Computed values

- KIrO4 [I41/a]: r2SCAN volume 17.0 Å3/atom
- copper thiochromite [Fd-3m, cubic]: r2SCAN volume 17.0 Å3/atom [measured: volume = 16.91 Å³/atom (diffraction)]